| Compound | Symmetry | Case | expt. | Method | Cell volume per atom [Å3/atom] |
|---|---|---|---|---|---|
| KNa2ZnH5 | Immm, orthorhombic | biaxial ε_∥ = -0.5%, (001) plane | - | r2SCAN+D3(BJ)-ATM | 12.5 |
| ordered Sn0.5Ge0.5O | P4mm, tetragonal | biaxial ε_∥ = -4.5%, (001) plane | - | rVV10 | 15.9 |
| antiperovskite Ca3SnO | Pm-3m, cubic | biaxial ε_∥ = +1.5%, (110) plane | unstrained Ca3SnO (Pm-3m): volume 22.59 Å³/atom (diffraction) | DFT (LDA) | 21.7 |
| rock salt zirconium(II) oxide | - | - | volume 12.33 Å³/atom (diffraction) | MACE-MPA-0 (machine-learned potential) | 12.6 |
| 1T-HfS2 | P-3m1 | - | - | r2SCAN+D3(BJ) | 22.2 |
| ordered Cd0.5Zn0.5Te | R3m, rhombohedral | - | - | bond-order (force field) | 30.7 |
| CdSe (cadmium(II) selenide) | Cmc21, orthorhombic | - | CdSe (P63mc): volume 28.05 Å³/atom (diffraction) | PET-OMAD-S (machine-learned potential) | 28.2 |
| IrPdSi | F-43m, cubic | - | - | SCAN | 14.5 |
| GaAl3N2P2 | Cmm2 | - | - | MACE-MPA-0 (machine-learned potential) | 15.1 |
| Ru2RhNi | P2/m, monoclinic | - | - | DFT (LDA) | 12.6 |
| ordered GaP0.4As0.6 | R3m, rhombohedral | - | - | DFT-r2SCAN | 21.7 |
| Sr3Fe2O5 | Immm, orthorhombic | - | - | DFT-HSE06 | 14.6 |